Computed values

When trigonal Ga₂AlN₃ [P3m1, No. 156] (uniaxial [112̄0] strain of +1.5%) is calculated with CHGNet 0.3.0 (machine-learned potential), the ΔE vs. the undeformed cell is 1.250 meV atom⁻¹ and the uniaxial normal stress (compression negative) is 2.149 GPa.

We ran DFT (PBE) on monoclinic Ge₁₃Sn₃ [Cm, No. 8] (remark: doubtful: it includes the strain energy of another functional's geometry) and found that its enthalpy of formation is 0.07 eV/atom.

We ran PET-MAD-S 1.6 (machine-learned potential) on defect chalcopyrite ZnIn₂Te₄ ((001) plane strained biaxially by -0.8%) and found that its ΔE vs. the undeformed cell is 0.596 meV atom⁻¹ and its average in-plane stress (σxx + σyy)/2 (tensile > 0) is -0.354 GPa.

We ran DFT (PBE) on an atomically thin sheet of Hf₃TiSe₈ (in-plane uniaxial ε = +0.5%, ⊥ shortest lattice translation) and found that its ionisation energy is 5.47 eV.

When orthorhombic FeCo₂Pt [Pmm2, No. 25] (uniaxial [010] strain of +1.6%) is calculated with AM05, the magnetic moment per atom is 1.56 μB per atom.

We ran HSEsol on ZnCdSeTe [Pmm2] (-2% uniaxial strain along [010]) and found that its computed band gap is 1.43 eV.

We ran r2SCAN meta-GGA on trigonal PbHgS₂ [P3m1, No. 156] (in the PbCdS₂ lattice) and found that its avg. NN distance rNN is 2.621 Å and its Hg-site bond length averaged over the 4 nearest neighbours is 2.564 Å.

We ran HSE06 hybrid DFT on a sheet of Nb2Se2STe (on the lattice of Mo2Se2STe) (remark: doubtful: this k-mesh is coarse for a metal) and found that its E_vac − EF is 4.90 eV.

When orthorhombic LiGaAsCl [I2₁2₁2₁, No. 24] ((010) plane strained biaxially by -2%) is calculated with DFT (PBE) (remark: doubtful), the maximum distance from Ga to its first-shell neighbors is 2.633 Å.

We ran WC on orthorhombic Pt₂GeSi [Pmm2, No. 25] and found that its density of states within about 0.2 eV of the Fermi energy is 0.535 states/eV per atom and its mean Fermi speed is 5.646 10⁵ m/s.

We ran DFT (PBEsol) on monoclinic Cs₂PdI₂F₄ [C2/m, No. 12] (uniaxial [010] strain of -0.5%) and found that its reciprocal of the direction-averaged inverse hole effective mass is 0.260 m_e.

We ran DFT (PBEsol) on monoclinic InAlSb₂ [Cm, No. 8] and found that its d_min(In–any atom) is 2.976 Å.

We ran DFT (PBE) on tetragonal Al₂GaN₃ [I4/mmm, No. 139] and found that its reciprocal of the direction-averaged inverse hole effective mass is 0.715 m_e.

When spinel CdIn₂O₄ is calculated with DFT (PBEsol) (remark: doubtful), the reciprocal of the direction-averaged inverse hole effective mass is 3.412 m_e.

We ran vdW-DF-cx on monoclinic SnSi₂O₆ [C2, No. 5] ((001) plane strained biaxially by -2.4%) and found that its V/N is 12.9 Å³ per atom.

We ran r2SCAN meta-GGA on tetragonal NaMnNbO₄ [P4₃22, No. 95] and found that its max. atomic spin moment ms is 4.480 μ_B.

We ran GFN1-xTB (tight binding) on orthorhombic B₄N₃As [Imm2, No. 44] (remark: doubtful: it relaxed to a cell whose proportions differ from the given one's by over 8%) and found that its V/N is 10.2 Å³ per atom.

We ran PW91 on orthorhombic MgCdHg₂Te₄ [Pmm2, No. 25] (uniaxial [001] strain of +0.75%) and found that its computed band gap is 0.41 eV.

When cubic In₃GaSb₄ [P4̄3m, No. 215] is calculated with DFT (PBE), the estimated Vickers hardness (empirical correlation) is 3.025 GPa, the polycrystalline longitudinal sound velocity is 3.481 km/s, the isotropic aggregate VS is 1.932 km/s and the Debye temperature from elastic constants is 196.1 K.

When orthorhombic Hf₂CTa [Imm2, No. 44] is calculated with WC, the V/N is 16.2 Å³ per atom.

When zinc-blende SiGe (+3.38% [110]/[001] shear strain) is calculated with PET-OMat-S (machine-learned potential) (remark: without LO-TO splitting), the highest phonon wavenumber at q = 0 (without LO–TO splitting) is 404 1/cm. When Si0.5Ge0.5 (diamond-type random alloy, Fd-3m) is measured, the highest zone-centre phonon is 490 cm⁻¹ (film, 300 K, Raman scattering).

When alpha-MnTe [P6₃/mmc, No. 194] ((0001) plane strained biaxially by -1%) is calculated with DFT-LDA (remark: doubtful), the density of states within about 0.2 eV of the Fermi energy is 0.210 states/eV per atom.

We ran MACE-MPA-0 (machine-learned potential) on O'3-NaNiO2 [C2/m] and found that its V/N is 10.3 Å³ per atom. Experimentally, it has a volume of 9.98 Å³/atom (diffraction).

When hexagonal AlP [P6₃/mmc, No. 194] (P = 3 GPa) is calculated with rev-vdW-DF2, the V/N is 21.4 Å³ per atom.